First-principles data

In experiments on MgSiO3 (Pbca), the volume is 10.42 Å³/atom (diffraction). r²SCAN+U predicts that high-pressure clinoenstatite (magnesium metasilicate) has a volume per atom of 10.1 Å³/atom.
r2SCAN predicts that Er2SbSe (space group Pmmn, no. 59) has a volume per atom of 25.9 Å³/atom.
r²SCAN+D4 gives NbWS4 (space group Pmmn, no. 59) a volume per atom of 19.0 Å³/atom.
r2SCAN gives Zr5BN4 (space group Cmcm) a volume per atom of 12.4 Å³/atom.
r²SCAN+rVV10 gives Pb27RhTi2O33 (space group P1, no. 1) a volume per atom of 18.2 Å³/atom.
r2SCAN predicts that NiPdTe (space group P21/m, no. 11) (treated as non-magnetic) has a volume per atom of 16.7 Å³/atom.
r2SCAN gives Y6NbO12 (space group R-3, no. 148) a volume per atom of 13.5 Å³/atom.
When Ca3SnO (Pm-3m) is measured, the volume is 22.59 Å³/atom (diffraction). r2SCAN predicts that antiperovskite Ca3SnO has a volume per atom of 22.4 Å³/atom.
PBEsol predicts that MoCr47C48 (space group P-62m, no. 189) has a volume per atom of 8.1 Å³/atom.
r2SCAN predicts that CaPd2Au3 (space group P6/mmm, no. 191) has a volume per atom of 19.5 Å³/atom.
r2SCAN predicts that C15 Laves phase BaPd2 (space group Fd-3m, no. 227) has a volume per atom of 21.4 Å³/atom.
r2SCAN gives ThP2N4 (space group C2, no. 5) a volume per atom of 12.2 Å³/atom.
r²SCAN+rVV10 gives La8Ge3SbTe4 (space group R-3m, no. 166) a volume per atom of 33.0 Å³/atom.
r²SCAN+rVV10 predicts that ordered CuTe0.25S0.75 (space group Pmn21, no. 31) has a volume per atom of 18.6 Å³/atom.
When MnAs (Pnma) is measured, the volume is 16.73 Å³/atom (diffraction). OFR2 predicts that hexagonal manganese arsenide has a volume per atom of 15.8 Å³/atom.
r2SCAN predicts that strontium digallide (SrGa2) (space group P6/mmm, no. 191) has a volume per atom of 25.6 Å³/atom.